At the HSE03 level, a (11-20)-oriented surface of B<sub>2</sub>NP (space group R3m) (7.2-Å-thick slab) shows a calculated band gap of 0.83 eV.
According to HSE06 hybrid DFT, a (11-20)-oriented surface of ordered ZnS<sub>0.75</sub>Se<sub>0.25</sub> (space group P3m1) (3.8-Å-thick slab) has a calculated band gap of 4.17 eV.
At the HSE06@PBE level, a sheet of BiSbSeTe2 (space group C2/m) (2 layers) shows a calculated band gap of 0.70 eV.
At the DFT-LDA level, Sb3O7F (space group Cmmm) shows a calculated band gap of 0.00 eV.
According to DFT (PBEsol), a (0 1 0)-oriented surface of Si<sub>2</sub>CGe (space group Cm) (8.6-Å-thick slab) has a calculated band gap of 0.00 eV.
According to HSE06@PBE, a (1 1 0)-oriented surface of ordered Ge<sub>0.5</sub>Si<sub>0.5</sub>O<sub>2</sub> (space group I4<sub>1</sub>md) (8.6-Å-thick slab) has a calculated band gap of 4.87 eV.
At the PBE0 level, Hg<sub>2</sub>Zn<sub>3</sub>S<sub>3</sub>Se<sub>2</sub> (space group Cm) shows a calculated band gap of 1.52 eV.
According to rev-vdW-DF2, a two-dimensional crystal of CuGaO<sub>2</sub> (space group R3m) (2 monolayers) has a calculated band gap of 0.00 eV. When bulk CuGaO2 (delafossite) is measured, the optical gap is 3.6 eV (direct absorption edge).
At the DFT (PBE) level, a (1 1 0)-oriented surface of ordered W<sub>0.8</sub>Mo<sub>0.2</sub> (space group C2/m) (4.2-Å-thick slab) shows a calculated band gap of 0.00 eV.
According to DFT (PBE), the (11-20) surface of Zn5Se2Te3 (space group R3m) (6.4 Å film) has a calculated band gap of 1.75 eV.
At the DFT (PBE) level, a (11-20)-oriented surface of Ni<sub>2</sub>H (space group R-3m) (5.1-Å-thick slab) shows a calculated band gap of 0.00 eV.
According to WC, VMo2NbO8 (space group Cmm2) has a calculated band gap of 0.00 eV.
According to DFT (PBEsol), Pt<sub>2</sub>Pd<sub>3</sub> (space group C2/m) has a calculated band gap of 0.00 eV.
At the DFT-LDA level, the (11-20) surface of LuScSbBi (space group R3m) (8.6 Å film) shows a calculated band gap of 0.00 eV.
According to GFN1-xTB (tight binding), Cu<sub>6</sub>Br<sub>2</sub>FI<sub>3</sub> (space group P31m) has a calculated band gap of 1.51 eV.
According to DFT (PBEsol), NiCoIrSi<sub>6</sub> (space group Imm2) has a calculated band gap of 0.00 eV.
According to DFT-LDA, BN (space group F-43m) has a calculated band gap of 4.37 eV. Measurements on it find a band gap of 6.4 eV (cubic).
According to HSE06@PBE, WSTe (space group R3m) has a calculated band gap of 1.01 eV.
At the WC level, Co<sub>3</sub>ZnSi<sub>5</sub> (space group P3m1) shows a calculated band gap of 0.00 eV.
At the optB88-vdW level, ZnSnO3 (space group C2/m) shows a calculated band gap of 0.58 eV. Measurements on ZnSnO3 (R-3) find a band gap of 3.7 eV (powder, optical absorption).
At the DFT-LDA level, a (1 0 0)-oriented surface of orthorhombic NiGe (13.3-Å-thick slab) shows a calculated band gap of 0.00 eV.
According to HSE06@PBE, a two-dimensional crystal of Al<sub>6</sub>TeSe<sub>3</sub>S<sub>2</sub> has a calculated band gap of 2.74 eV.
According to DFT (PBEsol), rhombohedral LaOF (space group R-3m) has a calculated band gap of 4.22 eV.
At the HSE06 hybrid DFT level, HfSn<sub>3</sub>O<sub>8</sub> (space group P3m1) shows a calculated band gap of 3.91 eV.
At the HSE06 hybrid DFT level, a (11-20)-oriented surface of HfZr<sub>2</sub>S<sub>6</sub> (space group P-3m1) (7.0-Å-thick slab) shows a calculated band gap of 1.90 eV.
At the DFT-LDA level, the (100) surface of SnGe3 (space group Pmn21) (4.2 Å film, hydrogen-capped) shows a calculated band gap of 2.51 eV.
According to DFT (PBEsol), Ga4Al2SbAs5 (space group Cm) has a calculated band gap of 0.15 eV.
According to MS2, Li<sub>3</sub>AlGa<sub>2</sub>O<sub>6</sub> (space group C2/m) has a calculated band gap of 4.84 eV.
At the HSE06@PBE level, MgSiO<sub>3</sub> (space group C2/m) shows a calculated band gap of 6.27 eV. In experiments on MgSiO3 (enstatite, Pbca), the band gap is 8.8 eV (300 K, normal-incidence specular reflectance).
According to SCAN, anatase-type ZrO<sub>2</sub> has a calculated band gap of 4.50 eV. Measurements on ZrO2 (phase not stated) find a band gap of 5.8 eV.
According to optB86b-vdW, ordered chalcopyrite ZnSnP<sub>2</sub> has a calculated band gap of 0.79 eV. Experimentally, it has a band gap of 1.66 eV (298 K, direct).
According to DFT (PBEsol), a (0 0 1)-oriented surface of beta-BeO (4.0-Å-thick slab) has a calculated band gap of 4.78 eV. In experiments on bulk BeO (P63mc), the band gap is 10.6 eV.